Computed values

crystal	symmetry	case	theory	remark	result	experiment
orthorhombic CuAgGa₄As₂Te₄	C222, no. 21	P = 4 GPa	HSEsol	-	computed lowest direct band-gap energy E_dir 0.944 eV	-
ZnAl2O4 spinel	Fd-3m	+1% uniaxial strain along [110]	vdW-DF3-opt1	-	computed lowest direct band-gap energy E_dir 3.957 eV	-
rhombohedral Zn₂LaBiO₆	R3̄, no. 148	applied [112̄0]–[11̄00] shear of +5.4%	N12	-	computed lowest direct band-gap energy E_dir 2.015 eV	-
monoclinic K₄Pt₂Te₃Se	Cm, no. 8	-	HSE06	-	computed lowest direct band-gap energy E_dir 2.056 eV	-
tetragonal Na₂HI	P4/mmm, no. 123	-	r2SCANh	-	computed lowest direct band-gap energy E_dir 4.139 eV; median optical excitation energy 7.822 eV	-
monoclinic C₁₄H₈S₂	P2₁/c, no. 14	-	HSE12	-	computed lowest direct band-gap energy E_dir 3.648 eV	optical gap = 3.25 eV (powder, absorption edge in diffuse reflectance)
tetragonal CuAlTe₂	P4₂/m, no. 84	-	PBEsol+D3	-	computed lowest direct band-gap energy E_dir 1.985 eV	CuAlTe2 (I-42d): band gap = 2.06 eV
Pb2SeTe	Pmn21	-	HSE06	-	computed lowest direct band-gap energy E_dir 0.905 eV	PbSe0.5Te0.5 (alloy, Fm-3m): band gap = 0.3 eV (300 K, optical gap)
Na3Cu3P2Se2S6	P1	-	B3LYP	-	computed lowest direct band-gap energy E_dir 3.299 eV	-
tetragonal ordered Sr₀.₅Ca₀.₅F₂	P4/mmm, no. 123	-	HSE06	-	computed lowest direct band-gap energy E_dir 9.002 eV	-
CdCN2	R-3m	-	r2SCAN	-	computed lowest direct band-gap energy E_dir 2.771 eV	-
triclinic C₆H₁₀BrNPbS₂	P1̄, no. 2	-	DD-PBE0	-	computed lowest direct band-gap energy E_dir 4.985 eV	-
rhombohedral Na₄ZnSb₂	R3̄m, no. 166	-	HSE06	-	computed lowest direct band-gap energy E_dir 1.508 eV	-
ZnTe	P6422	-	PBEsol	-	computed lowest direct band-gap energy E_dir 0.451 eV	ZnTe (zinc blende, F-43m): band gap = 2.25 eV
BaSrCa4P2Sb2	I4mm	-	r2SCAN	-	computed lowest direct band-gap energy E_dir 2.056 eV	-
orthorhombic AgAlS₂	Pna2₁, no. 33	+3% axial strain in the [001] direction	r2SCAN	-	computed lowest direct band-gap energy E_dir 2.540 eV	unstrained AgAlS2 (I-42d): band gap = 3.13 eV (single crystal, room-temperature gap)
CsLiGeF6	P312	-	PBE0	-	computed lowest direct band-gap energy E_dir 9.268 eV	-
hexagonal ordered Si₀.₅Sn₀.₅	P6₃mc, no. 186	-	PBEsol	doubtful: the gap is so narrow that the bands may be crossed or inverted	computed lowest direct band-gap energy E_dir 0.122 eV	-
La3CuZrS7	P63	-	HSE06	-	computed lowest direct band-gap energy E_dir 2.944 eV; orientationally averaged effective hole mass (harmonic average) 1.176 m_0	-
hexagonal TlPbGeO₃F	P6̄m2, no. 187	P = 10 GPa	HSE06	-	computed lowest direct band-gap energy E_dir 3.566 eV	-
stibnite Sb₂S₃	-	+1.5% axial strain in the [001] direction	r2SCAN+rVV10	-	computed lowest direct band-gap energy E_dir 1.569 eV	unstrained Sb2S3 (Pnma): smallest direct gap = 1.72 eV (single crystal, optical absorption)
monoclinic CaGa₄O₇	C2/c, no. 15	-	GLLB-SC	-	computed lowest direct band-gap energy E_dir 5.352 eV	-
triclinic C₁₀H₈Br₂F₂Sb₂Pt	P1̄, no. 2	-	rVV10	-	computed lowest direct band-gap energy E_dir 0.293 eV	-
rhombohedral TlBiS₂	R3m, no. 160	-	PBEsol	-	computed lowest direct band-gap energy E_dir 0.423 eV	TlBiS2 (R-3m): band gap = 0.4 eV